First-principles data

Crystal; Symmetry; Case; measured; Functional; Remark; Calculated direct gap Eg,dir [eV]
AlAs5Ga2In2; No. 8; using the In2Ga2AlP5 cell parameters; -; DFT-PBEsol; -; 0.402
sodium tetrathioantimonate; No. 217; -; -; DFT-PBEsol; -; 1.829
SnGeS2; Pmn21; -; -; GW (G₀W₀@PBE); -; 1.482
AsScSe2Te; No. 160; -; -; DFT-PBEsol; -; 0.309
Bi4GeTe7; No. 164; -; band gap 0.22 eV (0 K); DFT (r2SCAN); -; 0.628
InO3Sc; No. 140; -; -; DFT-PBEsol; -; 1.624
hexagonal diamond Si; P63/mmc; +1.2% biaxial strain in the (0001) plane; unstrained Si (phase not stated): smallest direct gap 3.4 eV (4.2 K, at the Γ point); DFT (r2SCAN); -; 1.141
Ge2InSbTe5; No. 156; -; -; DFT-PBEsol; doubtful: the gap is so narrow that the bands may be crossed or inverted; 0.641
B2Ba2CaO6; No. 12; biaxial ε∥ = -2%, (001) plane; -; HSEsol; -; 5.736
zinc blende ZnSe; -; under uniaxial strain of +2.4% in the [110] direction; unstrained ZnSe (zincblende, F-43m): band gap 2.7 eV (298 K); HSE06@PBE; -; 2.254
GaAlAs2; P3m1; -; -; GW (G₀W₀@PBE); -; 1.489
B3 aluminium antimonide; -; -; smallest direct gap 2.22 eV (300 K); GW (G₀W₀@PBE); -; 2.049
ZrC; P63mc; started as P63mc (form 1); -; RPBE; -; 0.766
HfO8Zr3; No. 121; under uniaxial strain of +1% in the [110] direction; -; DFT-PBEsol; -; 4.151
1T-SSeSn; -; -; -; hybrid DFT (HSE06); -; 2.076
Mo2Se3Te; No. 156; -; Mo2Se3Te (alloy, P63/mmc): optical gap 1.42 eV (1 layer, photoluminescence peak); GW (G₀W₀@PBE); doubtful; 1.466
cubic double perovskite strontium aluminum tantalate; -; -; -; DFT (LDA); -; 3.515
HfO4Ti; No. 216; -; -; hybrid DFT (HSE06); -; 5.596
In3SSeTe; No. 8; -; -; HSE06@PBE; -; 1.106
AlGaO3; No. 161; biaxial ε∥ = -0.5%, (0001) plane; AlGaO3 (alloy, R-3c): band gap 6.45 eV (film, XPS energy-loss onset); DFT (LDA); -; 4.336
O8SiSnZr2; No. 35; -; -; HSEsol; -; 4.464
zinc metagermanate; No. 15; -; -; hybrid DFT (HSE06); -; 3.997
MoSSe; -; isolated sheet; -; hybrid DFT (HSE06); -; 2.038
SnGeSi14; P-42m; -; -; DFT-PBEsol; -; 0.201